ZrSnO₄ (space group Pmm2, no. 25)
functional: DFT (PBEsol)
volume: 12.5 Å³/atom

NaAgC₂ (space group P4₂/mmc, no. 131)
functional: DFT (r2SCAN)
formation energy: 0.45 eV/atom

C6H3I2NO3 (space group P-1)
functional: HSE06+D3
mean electron effective mass: 3.67 m_e

rock-salt indium arsenide (space group Fm3̄m, no. 225), at 3 GPa
functional: LAK
volume: 23.2 Å³/atom
experiment: InAs (F-43m) at ambient pressure: volume 27.79 Å³/atom (diffraction)

Na₂CdBr₄ (space group Cmmm, no. 65), -1.5% uniaxial strain along [001]
functional: DFT (PBEsol)
onset of strong absorption (10 per μm): 4.181 eV
reflectance at 589 nm: 10.90 %
refractive index at 589 nm: 1.986
extinction coefficient at 589 nm: 0.000
refractive index at 193 nm: 2.376
extinction coefficient at 193 nm: 1.290

Sr₃HfSnO₇ (space group I4mm, no. 107)
functional: WC
calculated band gap: 3.00 eV

SrSnZr2O6 (space group R3), at 4 GPa
functional: TM
remark: doubtful
hole mass (harmonic mean over directions): 2.918 m_e

AuIn₂Bi (space group R3m, no. 160)
functional: SevenNet-0 (machine-learned potential)
shear modulus (Hill average): 5.04 GPa
Young's modulus (Hill average): 14.55 GPa
elastic constant C11: 52.37 GPa
elastic constant C12: 41.88 GPa
elastic constant C13: 38.97 GPa
elastic constant C33: 42.54 GPa

ZrTa₃Si₂C₆ (space group P3m1, no. 156)
functional: DFT (PBEsol)
density of states within about 0.4 eV of the Fermi level: 0.275 states/eV per atom

ZrHf₄Co (space group P4/mmm, no. 123)
functional: DFT (PBEsol)
volume: 19.3 Å³/atom

Ge₂STe (space group R3m, no. 160), +1.5% biaxial strain in the (0001) plane
functional: DFT (r2SCAN)
lowest optical phonon at the zone centre (negative if imaginary): 57.72 cm⁻¹

CuH₄WNTe₄ (space group I4̄, no. 82)
functional: rev-vdW-DF2
bulk modulus: 20 GPa

C2As2F12N2Te4 (space group P21/c), at 8 GPa
functional: HSE06+D3(BJ)
remark: doubtful: the cell isn't fully relaxed
calculated band gap: 1.80 eV

Mg₃Zn₄STe₆ (space group R3m, no. 160)
functional: MACE-MPA-0 (machine-learned potential)
remark: without LO-TO splitting
highest zone-center phonon frequency: 279 cm-1

C6H12N2Te4Sn (space group C2/c)
functional: r2SCAN+rVV10
remark: without LO-TO splitting
highest zone-center phonon frequency: 3129 cm-1

PbZrN₂ (space group R3̄m, no. 166)
functional: DFT (LDA)
volume: 14.3 Å³/atom